Calculated properties

Crystal, Symmetry, Theory, Result, measured
Ac2SeCl2, R-3m, r2SCAN+rVV10, N(E_F) including spin-orbit coupling 0.38 per eV per atom, -
tetragonal LaMg2SnN, "P4/mmm, No. 123", DFT (r2SCAN), electron occupation of the 5d subshell per lanthanum atom 2.3; occupied La 5d band center relative to the Fermi level -2.92 eV; electron occupation of the 4f subshell per lanthanum atom 0.2; occupied La 4f band center relative to the Fermi level -2.16 eV; electron occupation of the 5s subshell per tin atom 1.5; occupied Sn 5s band center relative to the Fermi level -7.50 eV, -
orthorhombic Cs2AgBi, "Cmcm, No. 63", r2SCAN+SOC, spin-splitting energy ΔE (VB) 0.00 meV; valence-band spin-splitting coefficient α 0.00 eV Å; conduction-electron spin splitting 0.00 meV; CB spin-splitting coefficient α 0.00 eV Å, -
monoclinic CsRb2KSb2O5, "Cm, No. 8", DFT (r2SCAN), electron effective mass m* along a direction tilted 14° from the reciprocal axis a* 0.85 m₀; conduction-band effective mass along b 1.6 m₀; electron effective mass at 14° from the c axis 4.8 m₀, -
cubic La3GaI3, "I4132, No. 214", hybrid DFT (HSE06), calculated E_g^SOC 0.00 eV, -
orthorhombic Au5Ga, "Cmmm, No. 65", DFT (r2SCAN), Au 5d PDOS at E_F (states/eV/Au atom) 0.094; Ga 4s PDOS at E_F (states/eV/Ga atom) 0.13; Ga 4p PDOS at E_F (states/eV/Ga atom) 0.42, -
RbMgMnBr5, C2/c, r2SCAN+U+rVV10, distance to the convex hull 59 meV per atom; density ρ 3.70 g/cm^3, -
NaTlGeCl4, P21/m, r2SCAN+rVV10, average Bader charge of Na 0.90 e; average Bader charge of Tl 0.73 e; average Bader charge of Ge 1.14 e; average Bader charge of Cl -0.69 e, -
rhombohedral ZnPt3O8, "R-3m, No. 166", r2SCAN+rVV10, unscreened plasma energy of the conduction electrons 1.82 eV; unscreened plasma energy (minimum over polarisation directions) 0.98 eV; lowest plasmon energy ħω_pl 9.87 eV; solar absorptivity of the opaque material 77 %; visible transmittance T_vis at a film thickness of 10 nm 75 %; hyperbolic bandwidth 0.00 eV, -
monoclinic BaWTeO5F2, "P21/c, No. 14", DFT (r2SCAN), d_NN(W–O) 1.75 angstrom; d_NN(Te–O) 1.92 angstrom; d_NN(W–F) 2.09 angstrom; d_NN(Ba–F) 2.65 angstrom, -
orthorhombic HfTiC, "Pmmn, No. 59", DFT (r2SCAN), compression modulus 150 GPa, -
Zr3CuO, Cmcm, DFT (r2SCAN), imaginary part of the interband dielectric function at 0.5 eV 50; imaginary part of the interband dielectric function at 0.75 eV 28; imaginary part of the interband dielectric function at 1 eV 24; imaginary part of the interband dielectric function at 1.25 eV 28; imaginary part of the interband dielectric function at 1.5 eV 27; imaginary part of the interband dielectric function at 2 eV 22, -
LaPd3Se4, Pm-3n, DFT (r2SCAN), C_abs/V of a small sphere in water (400–700 nm) 18 μm²/μm³; C_abs/V of a small sphere in water (700–1350 nm) 5.1 μm²/μm³, -
rhombohedral ordered Ta0.75Nb0.25Te2, "R-3m, No. 166", hybrid DFT (HSE06), calculated energy band gap 0.0 eV, -
triclinic NaLiB2N2H10, "P-1, No. 2", r2SCAN+rVV10, V/N 8 Å³/atom, "volume = 9.06 Å³/atom (296 K, diffraction)"
tetragonal SrAg3Au, "I4mm, No. 107", DFT (r2SCAN), imaginary part of the interband dielectric function at 3 eV 3.4; imaginary part of the interband dielectric function at 5 eV 4.1, -
TlV3O6(SeO3)2, P63, r2SCAN+rVV10, electron occupation of the 6s subshell per thallium atom 1.9; centroid of the occupied Tl 6s PDOS (E_VBM = 0) -2.31 eV; electron occupation of the 6p subshell per thallium atom 0.4; centroid of the occupied Tl 6p PDOS (E_VBM = 0) -2.96 eV; electron occupation of the 3d subshell per vanadium atom 2.9; centroid of the occupied V 3d PDOS (E_VBM = 0) -3.25 eV, -
HfCu5Zn7, Imm2, DFT (r2SCAN), imaginary part of the interband dielectric function at 0.5 eV 170; imaginary part of the interband dielectric function at 0.75 eV 94; imaginary part of the interband dielectric function at 1 eV 47; imaginary part of the interband dielectric function at 1.25 eV 33; imaginary part of the interband dielectric function at 1.5 eV 24; imaginary part of the interband dielectric function at 2 eV 14, -
monoclinic Ti2Zn2Al7, "C2/m, No. 12", DFT (r2SCAN), reflectance trough wavelength 400 nm; reflectivity at the dip 52 %, -
tetragonal Mo2Co, "I4/mcm, No. 140", r2SCAN+SOC, magnetocrystalline anisotropy constant 0.97 MJ/m³; magnetocrystalline energy 0.25 meV per magnetic atom, -
NaClF2, P63/mmc, DFT (r2SCAN), abs(C_Q) for Cl 154 MHz; highest nuclear quadrupole resonance frequency of chlorine 77.1 MHz; V_zz(F) 20.3 ×10²¹ V/m²; EFG asymmetry parameter η at the F site 0.00, -
monoclinic CoNi6Zn3, "P21/m, No. 11", DFT (r2SCAN), total magnetic moment per atom 0.4 μB per atom, -
orthorhombic Sr7Al4Ge9, "Fmm2, No. 42", DFT (r2SCAN), electronic density of states at the Fermi level N(E_F) 0.37 per eV per atom, -
Pd12Cu3Al, P4/mmm, DFT (r2SCAN), imaginary part of the interband dielectric function at 0.5 eV 82; imaginary part of the interband dielectric function at 0.75 eV 47; imaginary part of the interband dielectric function at 1 eV 35; imaginary part of the interband dielectric function at 1.25 eV 27; imaginary part of the interband dielectric function at 1.5 eV 24; imaginary part of the interband dielectric function at 2 eV 17, -